Calculated properties

| compound | symmetry | system | theory | remark | result | expt. |
|---|---|---|---|---|---|---|
| Cr$_8$Fe$_3$Ge$_3$Si$_2$ | Pm$\bar{3}$m, cubic | - | PBE | - | cell volume per atom 12.4 Å³ per atom | - |
| CoNi$_2$Cu$_2$ | R$\bar{3}$m, rhombohedral | -1.5% biaxial strain in the (0001) plane | PET-OMat-S (machine-learned potential) | - | E$_{strain}$ 6.042 meV per atom; average in-plane stress (σ$_{xx}$ + σ$_{yy}$)/2 (tensile > 0) -6.024 GPa | - |
| rocksalt rubidium bromide | Fm$\bar{3}$m, cubic | -1.5% biaxial strain in the (110) plane | GW (G0W0@PBE) | - | calculated E$_{gap}$ 6.63 eV | unstrained RbBr (rocksalt, Fm-3m): band gap = 7.4 eV |
| Ga2AlBN4 | Cm | at 1.5 GPa | rVV10 | doubtful | hole effective mass (harmonic mean over directions) 0.705 m0 | - |
| ZrWO$_5$ | Pm, monoclinic | -4.5% biaxial strain in the (100) plane | PBEsol | - | calculated direct gap E$_g$,dir 2.756 eV | - |
| CuMnSb | I$\bar{4}$m2, tetragonal | +1% uniaxial strain along [110] | PBE | - | mean density of states in a window of roughly ±0.4 eV centred on E$_F$ 0.375 states/eV per atom; maximum local spin moment 3.943 μ_B; E$_{strain}$ 0.215 meV per atom; stress along the uniaxial loading direction (positive for tension) 0.474 GPa | unstrained CuMnSb (cubic half-Heusler, F-43m): ordered moment = 3.9 μB (for Mn) |
| Mg$_3$ZnO$_4$ | Pm$\bar{3}$m, cubic | +1.6% biaxial strain in the (001) plane | PBE | - | theoretical density 4.223 g/cm^3; average nearest-neighbour interatomic distance 2.110 Å; shortest center-to-vertex distance in the O coordination polyhedron 2.110 Å; largest O–ligand distance in the first coordination shell 2.171 Å; relative change in the (001) interplanar spacing -1.216 % | - |
| ScCu2AlO4 | C2/m | +1.5% biaxial strain in the (001) plane, other dimensions held | PBEsol | - | effective mass of electrons 0.64 m0 | - |
| SrCaF$_4$ | R$\bar{3}$m, rhombohedral | - | PBEsol | - | lowest optical phonon frequency at Γ (imaginary shown as negative) 115.4 1/cm | - |
| BeZnSeTe | Pmm2, orthorhombic | +2.4% biaxial strain in the (100) plane | PBE+D3(BJ) | - | cell volume per atom 23.2 Å³ per atom | - |
| Y$_6$ScGaN$_8$ | P2/m, monoclinic | +2.4% biaxial strain in the (001) plane | PBEsol | - | largest N–ligand distance in the first coordination shell 2.480 Å; relative change in the (001) interplanar spacing -1.278 % | - |
| TaNbO$_5$ | C2/m, monoclinic | at 4 GPa | r2SCAN | - | cell volume per atom 13.6 Å³ per atom | - |